DFT results

[DFT (PBEsol)] Ba2RuSnO6 [P4/mmm]: unit-cell edge length a = 4.012 angstrom, c = 8.235 angstrom, mass per unit volume = 7.398 g/cm^3, mean nearest-neighbour (NN) spacing = 2.174 angstrom, minimum first-shell distance around Sn = 2.006 angstrom, maximum first-shell bond length around tin = 2.095 angstrom
[GLLB-SC] Ti2ZrBa3O9 [Cmm2], pressure: 10 GPa (remark: doubtful): hole conductivity effective mass (directional harmonic mean) = 1.692 m₀
[r2SCAN meta-GGA] ScAlO3 [R32], +2.4% uniaxial strain along [0001]: calculated direct band gap = 5.117 eV
[DFT (PBE)] Ba2YNbO6 [Fm-3m], +0.5% biaxial strain in the (111) plane: min. optical phonon freq. at Γ (imag. as negative) = -88.46 1/cm
[r2SCAN meta-GGA] SiGe [P2_1]: ΔE_f = 0.01 eV/atom
[MACE-MPA-0 (machine-learned potential)] MoNb2Zr2C5 [R-3m]: V/N = 11.9 Å³/atom
[DFT (PBE)] Cd2Cs2Cl3I3 [P-4m2]: hole conductivity effective mass (directional harmonic mean) = 0.618 m₀
[DFT (PBE)] Sn2Cu3Ni3 [R-3m], pressure: 7.5 GPa: density of electronic states g(E) within roughly 0.2 eV on either side of the Fermi level = 0.411 states/eV per atom
[PBE+D3(BJ)] V2Sn2S7Se [P3m1]: largest on-site spin moment = 1.089 μB
[DFT (PBEsol)] VTiHfN3 [I4mm], (001) plane strained biaxially by -0.5%: density of electronic states g(E) within roughly 0.2 eV on either side of the Fermi level = 0.497 states/eV per atom, elastic strain energy = 1.182 meV/atom, direction-averaged in-plane stress σ_ip (positive for tension) = -3.744 GPa
[DFT (PBEsol)] Hf4N3 [I4/mmm]: mass per unit volume = 13.87 g/cm^3, mean nearest-neighbour (NN) spacing = 2.205 angstrom, unit-cell edge length a = 4.480 angstrom, c = 9.020 angstrom, average distance from the Hf site to its first coordination shell = 2.235 angstrom
[PET-MAD-S 1.6 (machine-learned potential)] In2GaAlP4 [Cm]: ΔE_f = -0.48 eV/atom
[MACE-MPA-0 (machine-learned potential)] ScInN2 [R-3m], +2% biaxial strain in the (10-10) plane, other dimensions held (remark: without LO-TO splitting): highest phonon wavenumber at q = 0 (without LO–TO splitting) = 474 1/cm
[r2SCAN meta-GGA] PdLa [Cmcm]: V/N = 25.6 Å³/atom
[HSE06 hybrid DFT] AlBN2 [P-6m2], pressure: 1.5 GPa: calculated direct band gap = 3.501 eV
[SevenNet-l3i5 (machine-learned potential)] silver metaphosphate [R-3c] (remark: without LO-TO splitting): highest phonon wavenumber at q = 0 (without LO–TO splitting) = 519 1/cm
[PET-OMat-S+D3(BJ) (machine-learned potential)] AlGa2In3As6 [P3m1] (remark: without LO-TO splitting): highest phonon wavenumber at q = 0 (without LO–TO splitting) = 353 1/cm
[HSE06 hybrid DFT] Sb4S3SeTe2, free-standing 2D crystal, +2% uniaxial strain along the shortest lattice vector: calculated direct band gap = 1.344 eV
[DFT (PBEsol)] CuCoGe2 [Pmn2_1], +1% (100) biaxial strain, out-of-plane dimension fixed: density of electronic states g(E) within roughly 0.2 eV on either side of the Fermi level = 0.411 states/eV per atom, elastic strain energy = 2.479 meV/atom, direction-averaged in-plane stress σ_ip (positive for tension) = 2.853 GPa
[DFT-LDA] InGa5As5Sb [P3m1], -2.4% biaxial strain in the (0001) plane: elastic strain energy = 13.92 meV/atom, direction-averaged in-plane stress σ_ip (positive for tension) = -3.946 GPa
[HSE06@PBE] SnZnLi2S4 [Pmn2_1]: calculated band-gap energy = 2.84 eV [experimental value: SnZnLi2S4 (phase not stated): band gap = 2.87 eV]
[SevenNet-l3i5+D3(BJ) (machine-learned potential)] ZrBaSi2O7 [Imma]: bulk modulus B = 219 GPa
[AM05] rutile TiO2 [P42/mnm]: V/N = 10.3 Å³/atom [experimental value: volume = 10.41 Å³/atom (diffraction)]
[PBE+D3(BJ)] BiVTe4 [P2/m]: average distance from the Te site to its first coordination shell = 2.701 angstrom